Calculated properties

orthorhombic LaYAl2O6 in Pmc21, #26 by DFT-r2SCAN -> magnetic moment 0.00 μB/atom
rhombohedral Fe8TiO14 in R3, #146 by r2SCAN+U -> volume 10.3 Å³/atom
MgMo3S4 in P-1 by r2SCAN+rVV10 -> density 5.01 g/cm³, energy above competing phases 10 meV/atom, cohesive energy 5.00 eV/atom
monoclinic Ba3YPd4 in P21/m, #11 by DFT-r2SCAN -> bulk modulus 36 GPa
rhombohedral K28H26O in R3m, #160 by r2SCAN+rVV10 -> shear modulus 8 GPa, Young's modulus 21 GPa
monoclinic Ba2Gd3Bi3TeO13 in C2/m, #12 by DFT-r2SCAN (remark: the magnetic order is undecided) -> magnetic moment 0.00 μB/atom
tetragonal ordered Sr0.9375Ca0.0625Cu2O2 in P-4m2, #115 by B3LYP -> magnetic moment 0.00 μB/atom
CuZn32Te32 in R3m by DFT-r2SCAN -> formation energy -0.52 eV/atom
HfTa7Pt8Ga8 in F-43m by DFT-r2SCAN -> volume 18.3 Å³/atom
Ti3WRu3 in R-3 by DFT-r2SCAN -> density 10.21 g/cm³, cohesive energy 6.48 eV/atom, states at Fermi level 0.233 per eV per atom
cubic LuNiAs in F-43m, #216 by DFT-r2SCAN -> volume 17.7 Å³/atom
monoclinic BeZnAsI in Cc, #9 by DFT-HSE06 -> calculated band gap 2.79 eV
Ca3Ga2Sn3O12 in I-42d by DFT-r2SCAN -> magnetic moment 0.00 μB/atom
Cu3As in Pm-3m by DFT-r2SCAN -> formation energy 0.04 eV/atom [observed: Cu3As (phase not stated): formation enthalpy = -2.8 kcal/mol (298 K)]
tetragonal HgIn2SnS6 (101) surface in I41/amd, #141 by r2SCAN+rVV10 -> surface energy 0.51 J/m2
trigonal ZnGeO3 in P-31c, #163 by DFT-r2SCAN -> formation energy -1.73 eV/atom
Al4SiC4 in I-42m by DFT-r2SCAN -> volume 11.5 Å³/atom [observed: Al4SiC4 (P63mc): volume = 11.20 Å³/atom (298 K, diffraction)]
orthorhombic La2Ir3Al9 (310) surface in Cmcm, #63 by DFT-r2SCAN -> surface energy 1.54 J/m2
tetradymite Bi2Te2S by DFT-HSE06 -> calculated least direct gap 0.66 eV [observed: band gap = 0.22 eV (polycrystal, from the Seebeck coefficient against temperature)]
rhombohedral Zr3Pb2C2 (0001) surface in R-3m, #166 by RPBE (remark: on (0001), next to Pb) -> barrier to splitting gaseous H2O in RPBE 1.84 eV, transition-state energy for splitting H2O in RPBE 1.84 eV, energy of H2O's fragments side by side in RPBE 1.49 eV
rhombohedral CrZr6Br12 (31-42) surface in R-3, #148, spin-unpolarized by DFT-r2SCAN -> surface energy 0.10 J/m2
rhombohedral CeIn(BO3)2 (0001) surface in R-3, #148 by DFT-r2SCAN -> surface energy 1.09 J/m2
Ca4Zr4N7 in R3m by DFT-r2SCAN -> volume 14.2 Å³/atom
orthorhombic Zr3CuN (011) surface in Cmcm, #63 by DFT-r2SCAN -> work function 3.51 eV
SnTa2O6 in C2/c by DFT-r2SCAN -> volume 13.0 Å³/atom [observed: SnTa2O6 (Cc): volume = 12.85 Å³/atom (diffraction)]
Ga4AlN5 in I-4 by r2SCAN+rVV10 -> density 5.62 g/cm³, energy above competing phases 10 meV/atom, cohesive energy 4.88 eV/atom
AlWO4 in C2/m, (20-1) surface by DFT-r2SCAN -> surface energy 1.00 J/m2
K31Ga11Te12 in P3 by DFT-r2SCAN -> magnetic moment 0.00 μB/atom
orthorhombic Y3PtC in Cmcm, #63 by DFT-PBEsol -> formation energy -0.64 eV/atom
monoclinic Ga5Al3GeO14 in Cm, #8 by DFT-r2SCAN -> electronic permittivity by r2SCAN 3.41
cubic Yb2V2O7 in Fd-3m, #227 by DFT-r2SCAN (remark: the magnetic order is undecided) -> magnetic moment 0.00 μB/atom [observed: saturation moment per atom = 0.487 μB (pyrochlore, 4.2 K, fields up to 1.5 T)]
tetragonal Al2SnS4 in I4, #79 by DFT-r2SCAN -> density 3.03 g/cm³, energy above competing phases 44 meV/atom, cohesive energy 4.18 eV/atom